Computed values

TiHfSe2Te2 (P-3m1, #164)
functional: r2SCAN+rVV10
mean density of states in a window of roughly ±0.2 eV centred on EF: 0.409 states/eV per atom

RhGeO4 (Cmmm, #65)
functional: HSE
mean density of states in a window of roughly ±0.2 eV centred on EF: 0.324 states/eV per atom
Voigt–Reuss–Hill shear modulus: 119.6 GPa
Young's modulus (Voigt–Reuss–Hill average): 312.2 GPa
Poisson's ratio (Hill): 0.305
longitudinal wave velocity of the polycrystalline aggregate: 7.941 km/s
transverse elastic wave velocity in the polycrystal: 4.204 km/s

Ti3Rh (Pm-3m, #221)
functional: r²SCAN
mean density of states in a window of roughly ±0.2 eV centred on EF: 1.544 states/eV per atom
average Fermi velocity: 2.571 10⁵ m/s

AgRuMo (I4mm, #107)
functional: OFR2
mean density of states in a window of roughly ±0.2 eV centred on EF: 0.754 states/eV per atom
average Fermi velocity: 4.173 10⁵ m/s

fluorite-type cobalt disilicide, (001) in-plane biaxial strain of +2%
functional: WC
mean density of states in a window of roughly ±0.2 eV centred on EF: 0.354 states/eV per atom
average Fermi velocity: 7.247 10⁵ m/s

Ga2Rh3Nb (P4/mmm, #123), in the VRh3Ga2 lattice
functional: GGA-PBEsol
mean density of states in a window of roughly ±0.2 eV centred on EF: 0.308 states/eV per atom

Au2CrO2 (P-3m1), -1% biaxial strain in the (0001) plane
functional: AM05
remark: doubtful
mean density of states in a window of roughly ±0.2 eV centred on EF: 0.526 states/eV per atom

Mn2AlB2 MAB phase (Cmmm), +2% uniaxial strain along [100], other dimensions held
functional: r2SCAN+rVV10
mean density of states in a window of roughly ±0.2 eV centred on EF: 0.324 states/eV per atom
spin polarization near EF: 57.23 %
maximum spin magnetic moment on a single atom: 0.539 μ_B
energy relative to the unstrained structure: 5.162 meV atom⁻¹
applied uniaxial stress (σ > 0 for tension): 9.242 GPa
lab value: unstrained Mn2AlB2 (Cmmm): ordered moment = 0.71 μB (for Mn, 1.6 K, neutron powder diffraction)

NbHfC (R3m, #160), in the TiNbC lattice
functional: r²SCAN
mean density of states in a window of roughly ±0.2 eV centred on EF: 0.597 states/eV per atom
average Fermi velocity: 4.178 10⁵ m/s
direction-averaged ωp: 5.025 eV
unscreened plasma energy in the basal plane: 4.797 eV
Drude plasma energy ħω_p along the c axis: 5.453 eV
mean ρ0 × λ over crystal directions: 9.898 10⁻¹⁶ Ω m²

ZrLaBa2O6 (C2/m, #12), -2.4% strain applied along the [010] axis
functional: v2-sregTM
mean density of states in a window of roughly ±0.2 eV centred on EF: 1.066 states/eV per atom

Sc2IrSn (P4/mmm)
functional: LDA
mean density of states in a window of roughly ±0.2 eV centred on EF: 0.578 states/eV per atom

CoNiCuGa2 (P3m1)
functional: LAK
mean density of states in a window of roughly ±0.2 eV centred on EF: 0.623 states/eV per atom

VMoS4 (P2/m, #10)
functional: BEEF-vdW
remark: doubtful: it relaxed to a cell whose proportions differ from the given one's by over 8%
mean density of states in a window of roughly ±0.2 eV centred on EF: 0.544 states/eV per atom

CsCl-type ruthenium monosilicide, -3.6% strain applied along the [111] axis
functional: MS2
mean density of states in a window of roughly ±0.2 eV centred on EF: 0.103 states/eV per atom

SrAu5 (F-43m)
functional: WC
remark: doubtful
mean density of states in a window of roughly ±0.2 eV centred on EF: 0.348 states/eV per atom

In2Au2Ca (I4/mmm, #139)
functional: HSE
mean density of states in a window of roughly ±0.2 eV centred on EF: 0.453 states/eV per atom

Ca3Zn2Ga (P4/mmm), -1% biaxial strain in the (100) plane
functional: r2SCAN+SOC
mean density of states in a window of roughly ±0.2 eV centred on EF: 0.479 states/eV per atom
energy relative to the unstrained structure: 1.129 meV atom⁻¹
average in-plane stress (tensile positive): -0.652 GPa

BaZnSn (P63/mmc)
functional: optB88-vdW
mean density of states in a window of roughly ±0.2 eV centred on EF: 0.238 states/eV per atom

β1-AlCu3 (Fm-3m, #225), +1.5% strain applied along the [111] axis
functional: GGA-PBEsol
mean density of states in a window of roughly ±0.2 eV centred on EF: 0.267 states/eV per atom
average Fermi velocity: 11.69 10⁵ m/s
energy relative to the unstrained structure: 2.235 meV atom⁻¹
applied uniaxial stress (σ > 0 for tension): 3.967 GPa

Sn3FeMn2 (Cmmm, #65)
functional: HSE
mean density of states in a window of roughly ±0.2 eV centred on EF: 0.287 states/eV per atom
spin polarization near EF: 11.85 %
maximum spin magnetic moment on a single atom: 4.087 μ_B

C5Sn3 (R3m, #160)
functional: HSE
mean density of states in a window of roughly ±0.2 eV centred on EF: 0.088 states/eV per atom

beta-zirconium monosilicide (Cmcm, #63)
functional: GGA-PBEsol
mean density of states in a window of roughly ±0.2 eV centred on EF: 0.279 states/eV per atom
average Fermi velocity: 4.996 10⁵ m/s
Voigt–Reuss–Hill shear modulus: 97.34 GPa
Young's modulus (Voigt–Reuss–Hill average): 240.7 GPa
Poisson's ratio (Hill): 0.236
longitudinal wave velocity of the polycrystalline aggregate: 7.009 km/s

Ni2HfSi2 (I4/mmm, #139), at p = 5 GPa
functional: HSEsol
mean density of states in a window of roughly ±0.2 eV centred on EF: 0.329 states/eV per atom

Al4Ti2Ta (I4/mmm, #139)
functional: r²SCAN
mean density of states in a window of roughly ±0.2 eV centred on EF: 0.517 states/eV per atom

WSTe (P-3m1, #164)
functional: SOGGA
mean density of states in a window of roughly ±0.2 eV centred on EF: 0.325 states/eV per atom

Mo3W2C5 (P-6m2, #187)
functional: HSE
mean density of states in a window of roughly ±0.2 eV centred on EF: 0.131 states/eV per atom

RuCr3 (Immm, #71)
functional: HSE
mean density of states in a window of roughly ±0.2 eV centred on EF: 0.767 states/eV per atom
average Fermi velocity: 4.681 10⁵ m/s
Voigt–Reuss–Hill shear modulus: 151.9 GPa
Young's modulus (Voigt–Reuss–Hill average): 390.7 GPa
Poisson's ratio (Hill): 0.286
longitudinal wave velocity of the polycrystalline aggregate: 7.480 km/s

Al3NiTi2 (P3m1, #156)
functional: LDA
mean density of states in a window of roughly ±0.2 eV centred on EF: 0.776 states/eV per atom

Cu3Au-type Ni3Mn
functional: r2SCAN+SOC
mean density of states in a window of roughly ±0.2 eV centred on EF: 0.480 states/eV per atom
maximum spin magnetic moment on a single atom: 3.620 μ_B
largest orbital moment magnitude on any atom: 0.033 μ_B
lab value: ordered moment = 3.2 μB (for Mn, ordered alloy)

Cr4MoSc (F-43m, #216)
functional: GGA-PBEsol
mean density of states in a window of roughly ±0.2 eV centred on EF: 0.668 states/eV per atom
Voigt–Reuss–Hill shear modulus: 79.63 GPa
Young's modulus (Voigt–Reuss–Hill average): 213.2 GPa
single-crystal elastic constant C11: 315.0 GPa
single-crystal elastic constant C12: 172.9 GPa
single-crystal elastic constant C44: 85.93 GPa

AuAgTe2 (C2/m, #12)
functional: HSE
mean density of states in a window of roughly ±0.2 eV centred on EF: 0.161 states/eV per atom
average Fermi velocity: 6.029 10⁵ m/s

Sn3CdSr2 (Cm, #8)
functional: vdW-DF-cx
mean density of states in a window of roughly ±0.2 eV centred on EF: 0.400 states/eV per atom